V₃NbRu₂ intermetallic (space group P4/mmm) | DFT (r2SCAN) | cell volume per atom 14.1 Å^3/atom
ordered CdS₀.₆Se₀.₄ (space group Immm) | DFT (PBEsol) | cell volume per atom 20.6 Å^3/atom
Ba2TiSnO6 (space group P4/mmm), P4/mmm order with 33% unlike pairs | DFT (r2SCAN) | cell volume per atom 13.5 Å^3/atom
Fe₄MnRuPt₄Ni₂ (space group P4mm) | hybrid DFT (HSE06) (remark: doubtful) | cell volume per atom 13.8 Å^3/atom
BaCo₂Sn₂ intermetallic (space group I4/mmm) | DFT (PBEsol) | cell volume per atom 22.0 Å^3/atom
Li2CrBr4 (space group C2/m) | hybrid DFT (HSE06) | cell volume per atom 24.1 Å^3/atom
LaLi5 (space group F-43m) | BEEF-vdW | cell volume per atom 22.6 Å^3/atom
Ag3Cu (space group Pmmn) | DFT (r2SCAN) | cell volume per atom 15.9 Å^3/atom
molybdenum mononitride (space group Pnma), uniaxial [001] strain of -0.8% | PET-MAD-S 1.6 (machine-learned potential) | cell volume per atom 10.0 Å^3/atom; vs experimental value: unstrained MoN (P63mc): volume 10.01 Å³/atom (diffraction)
Nb₂Co₂In intermetallic (space group P4/mbm), uniaxial [100] strain of +1.5% | DFT (r2SCAN) | cell volume per atom 15.2 Å^3/atom
Ti₈Ru intermetallic (space group I4/mmm), under an applied pressure of 12 GPa | GFN1-xTB (tight binding) | cell volume per atom 15.8 Å^3/atom
sodium calcium cobalt hydride (NaCaCoH₆) (space group F4̄3m) | DFT (r2SCAN) | cell volume per atom 9.3 Å^3/atom
CoPtAg₂Al₄ intermetallic (space group P4mm) | SevenNet-0 (machine-learned potential) | cell volume per atom 15.1 Å^3/atom
Sc₆BC (space group P2/m) | MACE-MPA-0 (machine-learned potential) | cell volume per atom 20.3 Å^3/atom
PtPd₂Al intermetallic (space group Fmmm), uniaxial [100] strain of +2% | EAM (force field) (remark: doubtful) | cell volume per atom 15.0 Å^3/atom
WAu₅ intermetallic (space group P6̄2m) | DFT (r2SCAN) | cell volume per atom 17.1 Å^3/atom